First-principles data

Task: estimate the PBE+D3(BJ) result for monoclinic PtSnS₂Se₂ in Pm (remark: doubtful).
Answer: static permittivity 22

Task: estimate the PET-OMAD-S (machine-learned potential) result for the (010) facet of orthorhombic GeSc₂SeTe₃ in Imm2 (11.6 Å thick layer).
Answer: surface energy 0.3 J/m²

Q: What does PW91 give for the (010) facet of monoclinic SnGeO₄ in P2₁/c (7.0 Å thick layer) (remark: doubtful: it includes the strain energy of another functional's geometry)?
A: The surface energy is 0.9 J/m².

Task: estimate the PBE result for neutral V_Ga in rhombohedral InGaAsBi in R3m (vs. pure elements, 28 atoms/cell).
Answer: defect formation energy 1.5 eV

Q: What does GFN1-xTB (tight binding) give for triclinic GeCSi₄ in P1̄?
A: The highest zone-centre vibration of the computed cell is 620.7 cm⁻¹.

Q: What does LDA give for hcp iron in P6₃/mmc?
A: The volume is 10 Å³ per atom.
In the lab, Fe (Im-3m) shows a volume of 11.73 Å³/atom (diffraction).

Task: estimate the PBE+D3(BJ) result for monoclinic SnNbS₄ in P2/m (remark: without LO-TO splitting).
Answer: top optical phonon 330 cm⁻¹

Q: What does LDA give for a (001) thin film of zirconium silicate (thickness t ≈ 8 Å)?
A: The ionization potential is 7.7 eV.

Task: estimate the r²SCAN result for the (112̄0) facet of WC-type niobium nitride (7.3 Å thick layer).
Answer: work function 4.1 eV
In the lab, NbN (phase not stated) shows a work function of 3.92 eV.

Task: estimate the PBEsol result for Sn2Ge3Se2S3 in Cm.
Answer: mean distance from S to its 6 nearest neighbours 2.853 Å

Q: What does vdW-DF-cx give for Ba substituting for Sr in cubic SrTiO3 in Pm-3m (1 in 8)?
A: The calculated widest gap near the Fermi level is 1.838 eV and the calculated gap between filled and empty levels is 1.838 eV.
As measured, undoped SrTiO3 (Pm-3m) has a band gap of 3.2 eV (bulk).

Q: What does LDA give for Be6MnFeCo2Zn6 in I-42m?
A: The density is 6.860 g/cm³, the mean distance to the nearest neighbour is 2.379 Å, the lattice constant a is 4.919 Å, the lattice constant c is 13.51 Å, the mean distance from Mn to its 12 nearest neighbours is 2.484 Å and the mean distance from Fe to its 12 nearest neighbours is 2.479 Å.

Task: estimate the PBE result for orthorhombic ZrHfSnBaO₆ in Fmm2.
Answer: volume 15 Å³ per atom

Task: estimate the r²SCAN result for the (010) facet of monoclinic Ga₃In₂As₅ in Cm (6.2 Å thick layer).
Answer: electron affinity 4.6 eV

Task: estimate the PBEsol result for monoclinic Tl₂Ni₂Fe₂Te₃S in C2 (remark: not the ground state).
Answer: net moment 0.5 μB per atom

Task: estimate the PBE+D3(BJ) result for a sheet of BiSbI6 in R3 (2 layers).
Answer: mean distance to the nearest neighbour 3.043 Å, height between the outermost atoms 10.49 Å and mean spacing of the layers 6.887 Å

Task: estimate the PET-OMat-S (machine-learned potential) result for orthorhombic Ni₃Co₂ in Immm.
Answer: lowest optical phonon at the zone centre (negative if imaginary) 123.0 cm⁻¹

Task: estimate the MACE-MPA-0 (machine-learned potential) result for neutral C_Si in cubic Si₄Ge₃C in P4̄3m (vs. pure elements, 32 atoms/cell).
Answer: defect formation energy 2.0 eV

Q: What does HSE06@PBE give for the (110) facet of cubic AgLiTe in F4̄3m (11.5 Å thick layer)?
A: The calculated smallest direct gap is 1.960 eV.

Q: What does r²SCAN give for neutral Cd_As in tetragonal CdPd₅As in P4/mmm (28-atom supercell)?
A: The mean outward shift of the defect site's first shell of neighbours is 0.120 Å and the largest shift of a host atom is 0.121 Å.

Task: estimate the PBEsol result for tetragonal Al₂AgCuSe₄ in I4̄.
Answer: density 4.956 g/cm³, mean distance to the nearest neighbour 2.429 Å, lattice constant a 5.717 Å, lattice constant c 11.10 Å, mean distance from Cu to its 4 nearest neighbours 2.411 Å and mean distance from Ag to its 4 nearest neighbours 2.586 Å

Task: estimate the PET-OMat-S (machine-learned potential) result for cubic Sc₄ZnMgSe₈ in F4̄3m.
Answer: energy of formation -1.5 eV per atom

Task: estimate the PBEsol result for neutral Se_Ta in hexagonal TaWSe₄ in P6̄m2 (24-atom supercell).
Answer: density of states within about 0.4 eV of the Fermi level 0.221 states/eV per atom

Task: estimate the LDA result for the (010) facet of monoclinic CdSn₂SeTe₂ in P2₁/m (6.6 Å thick layer).
Answer: ionization potential 5.1 eV